Calculated properties

| compound | space group | method | remark | result | measured |
|---|---|---|---|---|---|
| orthorhombic indium monosulfide | - | GGA-PBEsol | without LO-TO splitting | highest phonon wavenumber at q = 0 (without LO–TO splitting) 318 1/cm | highest zone-centre phonon 317.6 cm⁻¹ (single crystal, 300 K, Raman scattering) |
| InGa3Al2P6 | R3 | PET-MAD-S 1.6+D3(BJ) (machine-learned potential) | - | enthalpy of formation -0.54 eV per atom | - |